Simulation summary

r2SCAN run on ZrCoZnIn (F-43m) finished: lattice parameter along the a axis = 6.367 Å
r2SCAN run on Ca3LaPd4 (P4/mmm), calcium-site magnesium (MgCa) (next to 6 Ca and 8 Pd), substitution level 1/12 finished: lattice parameter along the a axis = 3.544 Å, length of lattice vector c = 14.04 Å, mean dopant–neighbour distance over the 14 closest atoms = 3.119 Å, volumetric strain based on volume per atom = -1.566 %
r2SCAN run on Si5GeSn4 (C2), silicon-site lead (PbSi) (site 5 of 5), substitution level 1/15 finished: lattice parameter along the a axis = 5.963 Å, b lattice parameter = 29.91 Å, length of lattice vector c = 4.219 Å, mean dopant–neighbour distance over the 4 closest atoms = 2.754 Å, volumetric strain based on volume per atom = 2.388 %
r2SCAN run on rock-salt CdS, cadmium-site antimony (SbCd), 25% Sb substitution finished: lattice parameter along the a axis = 5.530 Å, mean dopant–neighbour distance over the 6 closest atoms = 2.765 Å, volumetric strain based on volume per atom = 4.284 %
r2SCAN run on Ga4NP3 (Cm) finished: lattice parameter along the a axis = 12.24 Å, b lattice parameter = 3.696 Å, length of lattice vector c = 12.73 Å
PBEsol run on Mg2LaPd2 (I4/mmm), lanthanum-site scandium (ScLa), substitution level 1/5 finished: lattice parameter along the a axis = 4.055 Å, length of lattice vector c = 12.44 Å, mean dopant–neighbour distance over the 8 closest atoms = 3.061 Å, volumetric strain based on volume per atom = -2.385 %
PBEsol run on Li2PbGeCl6 (R3) finished: lattice parameter along the a axis = 6.734 Å, length of lattice vector c = 17.77 Å, mass per unit volume = 3.615 g/cm3, average distance from each atom to its closest neighbor = 2.506 Å, average distance between Li and its 6 nearest neighbours = 2.562 Å
r2SCAN run on Li2AgInCl6 (R3) finished: lattice parameter along the a axis = 6.497 Å, length of lattice vector c = 17.87 Å
r2SCAN+D3(BJ) run on TaW2S6 (Cm), P substituting for S (site 1 of 6), 1 in 30 finished: lattice parameter along the a axis = 12.25 Å, b lattice parameter = 3.231 Å, length of lattice vector c = 9.599 Å, mean dopant–neighbour distance over the 3 closest atoms = 2.413 Å, volumetric strain based on volume per atom = -0.241 %
PBEsol run on Ti2Mn3Si (P63/mmc) finished: lattice parameter along the a axis = 4.712 Å, length of lattice vector c = 7.715 Å, mass per unit volume = 6.461 g/cm3, average distance from each atom to its closest neighbor = 2.442 Å, minimum atomic pair distance r_min = 2.250 Å
PBEsol run on Th2Ge, film, in (101) orientation,, roughly 12 angstroms thick finished: lattice parameter along the a axis = 7.326 Å, b lattice parameter = 9.454 Å, average distance from each atom to its closest neighbor = 3.037 Å, distance between the outermost atomic planes = 9.698 Å
r2SCAN+rVV10 run on TaSe3 (P21/m), tantalum-site magnesium (MgTa) (site 2 of 2), substitution level 1/8 finished: lattice parameter along the a axis = 9.924 Å, b lattice parameter = 3.522 Å, length of lattice vector c = 10.54 Å, mean dopant–neighbour distance over the 8 closest atoms = 2.818 Å, volumetric strain based on volume per atom = 1.201 %
r2SCAN+rVV10 run on PtTe (R-3m), Zr substituting for Pt, 1 in 14 finished: lattice parameter along the a axis = 3.989 Å, length of lattice vector c = 20.40 Å, mean dopant–neighbour distance over the 6 closest atoms = 2.782 Å, volumetric strain based on volume per atom = 2.166 %
r2SCAN run on LuCo3B2 (P6/mmm), lutetium-site scandium (ScLu), substitution level 1/6 finished: lattice parameter along the a axis = 4.927 Å, length of lattice vector c = 2.948 Å, mean dopant–neighbour distance over the 20 closest atoms = 2.859 Å, volumetric strain based on volume per atom = -0.585 %
r2SCAN run on Zn3Al (P4/mmm), Ag substituting for Zn (next to 4 Al and 8 Zn), 1 in 24 finished: lattice parameter along the a axis = 2.782 Å, length of lattice vector c = 7.710 Å, mean dopant–neighbour distance over the 12 closest atoms = 2.788 Å, volumetric strain based on volume per atom = 0.585 %
r2SCAN run on delta-MoN (P63mc), molybdenum-site aluminum (AlMo) (site 1 of 2), substitution level 1/16 finished: lattice parameter along the a axis = 5.740 Å, length of lattice vector c = 5.598 Å, volumetric strain based on volume per atom = -0.624 %
r2SCAN run on Mg2Pt9Ni (P4/mmm) finished: lattice parameter along the a axis = 3.896 Å, length of lattice vector c = 11.71 Å
r2SCAN run on Ca4Pd3Sb8 (P-4m2), palladium-site cadmium (CdPd) (site 2 of 3), substitution level 1/6 finished: lattice parameter along the a axis = 4.462 Å, length of lattice vector c = 19.84 Å, mean dopant–neighbour distance over the 4 closest atoms = 2.834 Å, volumetric strain based on volume per atom = 0.843 %
r2SCAN run on K2TeBr4I2 (I4/m), Se substituting for Te, 1 in 4 finished: lattice parameter along the a axis = 7.590 Å, length of lattice vector c = 11.48 Å, mean dopant–neighbour distance over the 6 closest atoms = 2.670 Å, volumetric strain based on volume per atom = -1.520 %
r2SCAN run on Hf4AuGeN2 (P-6m2), gold-site arsenic (AsAu), substitution level 1/4 finished: lattice parameter along the a axis = 3.264 Å, length of lattice vector c = 13.43 Å, mean dopant–neighbour distance over the 12 closest atoms = 3.067 Å, volumetric strain based on volume per atom = -0.072 %
r2SCAN run on 3R β-CuCNS (R3m), Se substituting for N, 1 in 13 finished: lattice parameter along the a axis = 3.789 Å, length of lattice vector c = 16.57 Å, average distance from the dopant site to its nearest neighbor = 1.705 Å, volumetric strain based on volume per atom = 1.241 %
r2SCAN run on In5S7 (C2/m), Se substituting for S (site 3 of 4), 1 in 21 finished: lattice parameter along the a axis = 12.73 Å, b lattice parameter = 3.801 Å, length of lattice vector c = 11.53 Å, mean dopant–neighbour distance over the 4 closest atoms = 2.735 Å, volumetric strain based on volume per atom = 0.664 %
PBEsol run on Hf2ZrIn3, film, in (010) orientation,, thickness ≈ 13 Å, indexed as {110} in the underlying tetragonal cell finished: lattice parameter along the a axis = 4.369 Å, b lattice parameter = 4.389 Å, average distance from each atom to its closest neighbor = 3.060 Å, distance between the outermost atomic planes = 11.15 Å
r2SCAN run on Sn7SiGe8 (P1), germanium-site phosphorus (PGe) (site 2 of 8), substitution level 1/16 finished: lattice parameter along the a axis = 4.295 Å, b lattice parameter = 7.408 Å, length of lattice vector c = 14.60 Å, mean dopant–neighbour distance over the 4 closest atoms = 2.622 Å, volumetric strain based on volume per atom = -0.122 %
PBEsol run on TiSSe, sulfur-site chlorine (ClS) in a sheet, substitution level 1/12 finished: lattice parameter along the a axis = 3.413 Å, distance between the outermost atomic planes = 3.023 Å, mean dopant–neighbour distance over the 3 closest atoms = 2.526 Å, areal strain based on area per atom = -0.117 %
PBEsol run on β-B2O3 (Cmc21) finished: lattice parameter along the a axis = 7.826 Å, b lattice parameter = 4.624 Å, length of lattice vector c = 4.134 Å, mass per unit volume = 3.090 g/cm3, average distance from each atom to its closest neighbor = 1.427 Å, minimum atomic pair distance r_min = 1.381 Å [experiment: a = 7.803 Å (XRD, on the paper's own axes), density 3.11 g/cm³ (B2O3-II)]
r2SCAN run on PtPd3Ga4 (R3), gallium-site zinc (ZnGa) (next to 6 Ga, 6 Pd and 1 Pt), substitution level 1/16 finished: lattice parameter along the a axis = 6.945 Å, length of lattice vector c = 8.473 Å, mean dopant–neighbour distance over the 13 closest atoms = 2.813 Å, volumetric strain based on volume per atom = -0.184 %
r2SCAN run on Zr6TiC7 (C2/m), zirconium-site scandium (ScZr) (site 1 of 3), substitution level 1/18 finished: lattice parameter along the a axis = 5.713 Å, b lattice parameter = 3.298 Å, length of lattice vector c = 18.89 Å, mean dopant–neighbour distance over the 6 closest atoms = 2.356 Å, volumetric strain based on volume per atom = -0.158 %
HSE06 run on BaBePH (P3m1) finished: lattice parameter along the a axis = 4.003 Å, length of lattice vector c = 4.940 Å, mass per unit volume = 4.320 g/cm3, average distance from each atom to its closest neighbor = 1.920 Å, average distance between P and its 3 nearest neighbours = 2.341 Å
r2SCAN run on Sc3Cu2Al (P4/mmm) finished: lattice parameter along the a axis = 3.265 Å, length of lattice vector c = 10.04 Å, mass per unit volume = 4.484 g/cm3, average distance from each atom to its closest neighbor = 2.814 Å, average distance between Al and its 14 nearest neighbours = 3.091 Å
r2SCAN run on rock-salt BaO (Fm-3m) finished: lattice parameter along the a axis = 5.544 Å [experiment: a = 5.53 Å (rock salt)]
HSE06 run on Zr3SiO8 (I-42m), oxygen-site nitrogen (NO) (4-fold site), substitution level 1/32 finished: lattice parameter along the a axis = 4.971 Å, length of lattice vector c = 10.38 Å, average distance from the dopant site to its nearest neighbor = 1.739 Å, volumetric strain based on volume per atom = 0.349 %